{"formula": "antimony(III) oxyfluoride", "sg": "P212121, orthorhombic", "xc": "r²SCAN+D4", "mean atomic volume [A^3/atom]": 17, "expt.": "SbOF (Pnma): volume 16.62 Å³/atom (diffraction)"}
{"formula": "ZnGa2TiN4", "sg": "Pc, monoclinic", "xc": "r²SCAN", "mean atomic volume [A^3/atom]": 12}
{"formula": "In2O2(CO3)", "sg": "Pnma, orthorhombic", "xc": "HSE", "mean atomic volume [A^3/atom]": 12}
{"formula": "K2Bi2Ta2WO12", "sg": "Ama2", "xc": "r²SCAN", "mean atomic volume [A^3/atom]": 13}
{"formula": "CsHgI3", "sg": "Pmm2, orthorhombic", "xc": "r²SCAN+rVV10", "mean atomic volume [A^3/atom]": 43}
{"formula": "NaTl3Se4", "sg": "I422, tetragonal", "xc": "r²SCAN+rVV10", "mean atomic volume [A^3/atom]": 27}
{"formula": "NaLi2BN2", "sg": "I4/mmm, tetragonal", "xc": "HSE", "mean atomic volume [A^3/atom]": 10}
{"formula": "NaSrAg2P2", "sg": "P-3m1, trigonal", "xc": "r²SCAN", "mean atomic volume [A^3/atom]": 22}
{"formula": "Nd3InC", "sg": "Pm-3m", "xc": "r²SCAN", "mean atomic volume [A^3/atom]": 27, "expt.": "volume 26.01 Å³/atom (diffraction)"}
{"formula": "ScNb4GaSi3", "sg": "P-1, triclinic", "xc": "r²SCAN", "mean atomic volume [A^3/atom]": 16}
{"formula": "BaCuSn2", "sg": "Cmcm, orthorhombic", "xc": "r²SCAN", "mean atomic volume [A^3/atom]": 27}
{"formula": "AgBi2S3Cl", "sg": "P21/m, monoclinic", "xc": "r²SCAN", "mean atomic volume [A^3/atom]": 25, "expt.": "volume 23.39 Å³/atom (diffraction)"}
{"formula": "Li3Pt2Sb2", "sg": "P-4m2", "xc": "r²SCAN", "mean atomic volume [A^3/atom]": 17}
{"formula": "ZnGa6Al", "sg": "Pm, monoclinic", "xc": "r²SCAN+rVV10", "mean atomic volume [A^3/atom]": 19}
{"formula": "Zr4NiSi", "sg": "P4/mcc, tetragonal", "xc": "r²SCAN", "mean atomic volume [A^3/atom]": 19}
{"formula": "BaNI", "sg": "C2/m, monoclinic", "xc": "r²SCAN+rVV10", "mean atomic volume [A^3/atom]": 33}